AuInTe$_4$ in P$\bar{1}$, no. 2 was studied in PBEsol, where its volume equals 27.6 Å³ per atom.
pyrite-type cadmium peroxide was studied in PBEsol, where its volume equals 12.5 Å³ per atom.
Ti2PdNi2 in P4/mbm was studied in MACE-MPA-0 (machine-learned potential), where its volume equals 13.8 Å³ per atom.
Y2InSn2 in P4/mbm was studied in r²SCAN+D3(BJ)-ATM, where its volume equals 26.6 Å³ per atom.
Within PBEsol, ordered Hg$_{0.25}$Mg$_{0.75}$Te in Pmm2, no. 25 is found to have a volume of 33.6 Å³ per atom.
ordered K$_{1.5}$Rb$_{0.5}$GeI$_4$ in Amm2, no. 38 was studied in PET-MAD-S 1.6+D3(BJ) (machine-learned potential), where its volume equals 42.5 Å³ per atom.
BiCsSn in Cmc2$_1$, no. 36 was studied in PBEsol, where its volume equals 42.2 Å³ per atom.
Ti2Mn2VNiAl2 in P-4m2 was studied in MACE-MPA-0 (machine-learned potential), where its volume equals 13.3 Å³ per atom.
Within PBEsol, BaCrCuTe$_3$ in P2$_1$/m, no. 11 is found to have a volume of 27.0 Å³ per atom.
Li2CO3 in P63/mmc was studied in PBEsol, where its volume equals 9.5 Å³ per atom. Experimentally, Li2CO3 (C2/c) has a volume of 9.74 Å³/atom (diffraction).
Li$_2$S$_4$TaV in Amm2, no. 38 was studied in PBEsol (remark: doubtful: it relaxed to a cell whose proportions differ from the given one's by over 8%), where its volume equals 14.6 Å³ per atom.
AsFe$_2$Ni in I4/mmm, no. 139 was studied in PBEsol, where its volume equals 11.6 Å³ per atom.
ScGa2F9 in P-3m1 was studied in PBEsol (remark: doubtful: two programs disagree under PBEsol), where its volume equals 14.4 Å³ per atom.
Ge$_2$Hf$_3$Ni$_4$Si$_2$ in Immm, no. 71 was studied in GAM, where its volume equals 14.1 Å³ per atom.
Within vdW-DF-cx, AuTi$_2$ in I4/mmm, no. 139 is found to have a volume of 16.6 Å³ per atom.
Within r²SCAN+D3(BJ), Ca2W2N5 in C2/m is found to have a volume of 14.4 Å³ per atom.
Se$_2$TeY$_2$ in Immm, no. 71 was studied in MS0, where its volume equals 32.6 Å³ per atom.
Within EAM (force field), FePt2Au3 in Cm is found to have a volume of 15.2 Å³ per atom.
Within SevenNet-0 (machine-learned potential), Ag$_6$NiPt$_3$Y$_6$ in P$\bar{6}$, no. 174 is found to have a volume of 22.0 Å³ per atom.
Within r2SCAN, ordered Ba$_{0.5}$Sr$_{1.5}$NiBiO$_6$ in P$\bar{4}$m2, no. 115 is found to have a volume of 13.0 Å³ per atom.
BiSSbSeTe in Pm, no. 6 was studied in rev-vdW-DF2, where its volume equals 29.3 Å³ per atom.
ScFeCo2C in P4/mmm was studied in MACE-MPA-0 (machine-learned potential), where its volume equals 11.1 Å³ per atom.
Al$_3$Mn$_4$ in I4/mmm, no. 139 was studied in PET-OMat-S (machine-learned potential), where its volume equals 12.0 Å³ per atom.
Co5Ni4Cu2Ag in Cm was studied in MACE-MPA-0 (machine-learned potential), where its volume equals 11.7 Å³ per atom.
Within r2SCAN, Mn$_2$O$_6$Ti in P$\bar{3}$1m, no. 162 (remark: not the ground state) is found to have a volume of 9.5 Å³ per atom.
Al$_3$Ca$_3$PtSn$_2$ in P$\bar{6}$2m, no. 189 was studied in PBEsol, where its volume equals 22.0 Å³ per atom.
RhTaZn$_2$ in Cmm2, no. 35 was studied in PET-MAD-S 1.6 (machine-learned potential) (remark: doubtful: it relaxed to a cell whose proportions differ from the given one's by over 8%), where its volume equals 14.8 Å³ per atom.
Within r2SCAN, Ir8Ni3 in C2/m is found to have a volume of 13.4 Å³ per atom.
Within PBEsol, AgCsSe$_4$ in P2$_1$2$_1$2$_1$, no. 19 is found to have a volume of 29.5 Å³ per atom. As measured, AgCsSe4 (P212121) has a volume of 30.79 Å³/atom (diffraction).
ordered Al$_{0.75}$Ga$_{0.25}$SI in Cm, no. 8 was studied in r²SCAN+D3(BJ), where its volume equals 29.7 Å³ per atom.
Within SevenNet-0 (machine-learned potential), Co$_2$Hf$_3$Si$_3$ in Cmcm, no. 63 is found to have a volume of 15.2 Å³ per atom.
Within PBEsol, Se$_2$Y$_3$ in R$\bar{3}$c, no. 167 is found to have a volume of 26.3 Å³ per atom.